Computed values

formula, symmetry, theory, volume per atom [Å³ per atom], experiment
Ti2Sm2O5S2, "I4/mmm, tetragonal", vdW-DF3-opt2, 15.2, volume 15.22 Å³/atom (diffraction)
FeBiBa2S5, "Pnma, orthorhombic", DFT (r2SCAN), 27.1, "volume 26.52 Å³/atom (293 K, diffraction)"
FePS3, C2/m, DFT (r2SCAN), 20.3, volume 19.57 Å³/atom (diffraction)
defect chalcopyrite Ga2ZnS4, -, vdW-DF2, 23.0, -
rhombohedral B4C, -, vdW-DF3-opt2, 7.4, -
zinc-blende InSb, F-43m, DFT (r2SCAN), 35.2, volume 33.98 Å³/atom (diffraction)
HfMo2, Fd-3m, RPBE, 18.4, volume 17.93 Å³/atom (diffraction)
CrF2, P21/c, PBE0, 13.3, volume 12.96 Å³/atom (diffraction)
ZnBaP2O7, "P-1, triclinic", r2SCAN+D4, 12.9, volume 13.01 Å³/atom (diffraction)
InNd4SbS9, "P4_32_12, tetragonal", r2SCAN+rVV10, 23.9, "volume 23.53 Å³/atom (293 K, diffraction)"
full-Heusler TiRu2Si, -, vdW-DF2, 14.3, -
Al2Y, "Fd-3m, cubic", DFT (r2SCAN), 20.2, -
AlAgTe2, "I-42d, tetragonal", BLYP, 33.4, volume 29.31 Å³/atom (diffraction)
CaZn2N2, P-3m1, vdW-DF-cx, 12.1, -
FeB-type HfSi, -, "MACE-MPA-0 (a learned potential that was trained on PBE), at its own relaxed structure and not DFT's", 17.0, volume 16.97 Å³/atom (diffraction)
beta-Mo2Bi2O9, -, hybrid DFT (HSE06), 15.1, volume 14.81 Å³/atom (diffraction)